{"compound": "Hf2Ti2Cr3N7", "space_group": "R3m", "method": "MACE-MPA-0 (machine-learned potential)", "elastic constant C44 [GPa]": 112.6, "Poisson's ratio (Hill average)": 0.308, "longitudinal speed of sound in a polycrystal [km/s]": 6.516, "transverse speed of sound in a polycrystal [km/s]": 3.434, "elastic Debye temperature [K]": 537.4}
{"compound": "Cr4GaTe4Se4", "space_group": "F-43m", "method": "SevenNet-0 (machine-learned potential)", "shear modulus (Hill average) [GPa]": 12.91, "Young's modulus (Hill average) [GPa]": 34.74, "elastic constant C11 [GPa]": 48.08, "elastic constant C12 [GPa]": 32.20, "elastic constant C44 [GPa]": 17.87, "Poisson's ratio (Hill average)": 0.346}
{"compound": "Cs2UO2Cl4", "space_group": "C2/m", "method": "r2SCAN+D4", "remark": "without LO-TO splitting", "highest zone-center phonon [cm-1]": 910, "experiment": "highest zone-centre phonon = 922 cm⁻¹ (infrared spectroscopy)"}
{"compound": "Ti4IrCo", "space_group": "P4/mmm", "system": "+3.6% shear strain between [100] and [001]", "method": "MGGAC", "magnetic moment [μB/atom]": 0.09}
{"compound": "Pb2In2S3Po2", "space_group": "P-3m1", "system": "+1.6% biaxial strain in the (0001) plane", "method": "hybrid DFT (HSE06)", "theoretical band gap [eV]": 0.38}
{"compound": "Sc3PtMn2", "space_group": "P4/mmm", "method": "DFT (r2SCAN)", "transverse speed of sound in a polycrystal [km/s]": 2.448, "elastic Debye temperature [K]": 306.5}
{"compound": "GaCuS2", "space_group": "R-3m", "method": "DFT (PBEsol)", "hole mass (harmonic mean over directions) [m_e]": 0.606, "experiment": "GaCuS2 (I-42d): hole mass = 0.69 m_e (single crystal, Hall-effect analysis)"}
{"compound": "Pb3Cd2S5", "space_group": "I4/mmm", "method": "r2SCAN+rVV10", "hole mass (harmonic mean over directions) [m_e]": 0.240}